Simulation summary

Q: What does PBE0 give for KZrF5 (P21/c)?
A: The computed energy gap is 9.1 eV.

Task: estimate the HSE06 result for Sc3InS6 (C2).
Answer: computed energy gap 2.2 eV

Task: estimate the HSE06 result for CaLu2O4 (No. 62).
Answer: computed energy gap 5.3 eV

Task: estimate the r2SCAN result for Pd2InSb (No. 31) (treated as non-magnetic).
Answer: computed energy gap 0.0 eV

Task: estimate the r2SCAN result for SrLaFeRuO6 (Pc).
Answer: computed energy gap 0.2 eV

Q: What does HSE06 give for PbSnTeO6 (P-31c)?
A: The computed energy gap is 3.2 eV.

Q: What does HSE06 give for Y6IrO12 (No. 148)?
A: The computed energy gap is 2.2 eV.

Task: estimate the HSE06 result for K2ZrSi3O9 (P63/m).
Answer: computed energy gap 6.7 eV

Task: estimate the HSE06 with spin-orbit coupling result for orthorhombic germanium monoselenide.
Answer: computed energy gap 1.4 eV
Measurements on GeSe (Pnma) find a band gap of 1.2 eV (optical).

Q: What does HSE06 give for cubic stannic oxide (No. 205)?
A: The computed energy gap is 2.6 eV.
Experiment gives SnO2 (P42/mnm) a band gap of 3.6 eV (bulk).

Q: What does r²SCAN+rVV10 give for AsPO5 (No. 19)?
A: The computed energy gap is 3.4 eV.

Q: What does r2SCAN give for La2ZnRhO6 (No. 14)?
A: The computed energy gap is 0.1 eV.

Task: estimate the DD-r²SCANH with spin-orbit coupling result for Ga2AlN3 (No. 44).
Answer: computed energy gap 4.4 eV
Measurements on Ga2AlN3 (alloy, P63mc) find a band gap of 4.09 eV (film, photoluminescence peak).

Task: estimate the HSE06+D3 result for SiTeS (P21/c).
Answer: computed energy gap 2.5 eV

Q: What does r²SCAN+rVV10 give for Tl2Cu2ZrTe4 (No. 21)?
A: The computed energy gap is 0.8 eV.

Task: estimate the an optimally tuned hybrid result for RbErO2 (No. 166) (remark: 4f levels left out).
Answer: computed energy gap 6.1 eV

Q: What does HSE06 give for germanium(IV) selenide (GeSe2) (No. 122)?
A: The computed energy gap is 2.6 eV.
When GeSe2 (amorphous) is measured, the optical gap is 2.25 eV.

Task: estimate the HSE06 result for Ag2CdSiTe4 (I-4).
Answer: computed energy gap 1.5 eV

Task: estimate the HSE06 result for InV2Cl6 (No. 162).
Answer: computed energy gap 0.7 eV

Task: estimate the HSE06 result for KGdO2 (No. 166).
Answer: computed energy gap 5.4 eV

Task: estimate the an optimally tuned hybrid with spin-orbit coupling result for CaCu2S2 (P-3m1).
Answer: computed energy gap 2.6 eV

Task: estimate the DD-RSH-CAM with spin-orbit coupling result for ordered CdSn0.5Ge0.5P2 (No. 82).
Answer: computed energy gap 1.4 eV

Q: What does r²SCANh give for tetragonal SBT?
A: The computed energy gap is 3.5 eV.
In the lab, SrBi2Ta2O9 (Cmc21) shows a band gap of 3.94 eV (photoconductivity).

Q: What does G0W0 with spin-orbit coupling give for ZnAl4As4Se (No. 160)?
A: The computed energy gap is 2.4 eV.

Task: estimate the r²SCANh result for stannite Cu2CdSiTe4 (I-42m).
Answer: computed energy gap 1.3 eV

Q: What does r²SCAN+rVV10 give for In3AsSe2S (Pmn21)?
A: The computed energy gap is 0.5 eV.

Task: estimate the HSE06 result for LaBi7Ti6O24 (P1).
Answer: computed energy gap 3.8 eV

Q: What does r²SCANh give for Na4Cu3FeO8 (No. 10)?
A: The computed energy gap is 0.6 eV.

Task: estimate the r²SCAN+rVV10 result for Mg2Ti3O8 (No. 186).
Answer: computed energy gap 3.2 eV

Q: What does HSE06 with spin-orbit coupling give for chalcopyrite copper gallium ditelluride?
A: The computed energy gap is 1.1 eV.
As measured, it has a band gap of 1.23 eV (chalcopyrite).

Task: estimate the DD-r²SCANH with spin-orbit coupling result for InGa7N8 (Cm).
Answer: computed energy gap 3.1 eV

Task: estimate the HSE06 result for PaVO5 (No. 15).
Answer: computed energy gap 4.4 eV